With rVV10, we obtain for AlGa3S4F4 in #156 an electron band mass of 0.28 m0.
Calculations on Ba2AuN (barium gold nitride) in #160 with mBEEF yield a mean atomic volume of 28.6 Å3/atom.
With MACE-MPA-0 (machine-learned potential), we obtain for HfTi3Si2 (hafnium titanium silicide) in #164 a formation enthalpy of -0.58 eV/atom.
Calculations on CoAl5 intermetallic in #140 with GGA-PBEsol (remark: without LO-TO splitting) yield a highest Γ-point phonon frequency of 439 cm⁻¹.
Calculations on hcp Au in P63/mmc with optB86b-vdW yield a mean atomic volume of 17.5 Å3/atom. In experiments on it, the volume is 17.77 Å³/atom (diffraction).
With HSE, we obtain for Ga2Al3As5 in Cm (-2.4% uniaxial strain along [100], other dimensions held) an average nearest-neighbor distance of 2.428 Å, a minimum first-shell coordination distance d_min of Al of 2.425 Å and a longest Al–X distance (X = first-shell neighbor) of 2.446 Å.
Calculations on PdAgNiSn2 intermetallic in #156 with GGA-PBEsol yield a minimum optical phonon frequency ω_min at the Γ point (imaginary modes negative) of 85.82 cm⁻¹.
With GGA-PBEsol, we obtain for Te in #152 a Voigt–Reuss–Hill shear modulus of 23.31 GPa, a Young's modulus E in the Hill approximation of 57.58 GPa, an elastic stiffness c11 of 53.23 GPa, an elastic stiffness c12 of 12.93 GPa, an elastic stiffness c13 of 33.45 GPa and an elastic stiffness c33 of 87.90 GPa. As measured, it has a shear modulus of 15.7 GPa (A8), a Young's modulus of 41 GPa, a C11 of 34.4 GPa (trigonal, single crystal, 298 K), a C12 of 9.1 GPa (single crystal), a C13 of 26 GPa and a C33 of 70 GPa (trigonal, single crystal).
With GGA-PBEsol, we obtain for RaZrO3 in Pm-3m a minimum optical phonon frequency ω_min at the Γ point (imaginary modes negative) of 112.8 cm⁻¹, an orientationally averaged electronic relative permittivity εr,∞ of 5.019, a directionally averaged long-wavelength refractive index of 2.240 and an optical birefringence (extraordinary minus ordinary) of 0.000.
With mBJ, we obtain for PbCdSSe in #156 an orientationally averaged effective hole mass (harmonic average) of 1.079 m0.
With r²SCAN, we obtain for CuAlSeS in #6 a maximum zone-centre vibrational frequency of the computational cell of 487.7 cm⁻¹ and an energy of mixing ΔE_mix (reference states: CuAlSe2 and CuAlS2, both in space group P42/m) of 0.941 meV/atom.
With HSE, we obtain for LaPtSi2 (lanthanum platinum silicide) in #166 (remark: doubtful: it includes the strain energy of another functional's geometry) a formation enthalpy of -1.08 eV/atom.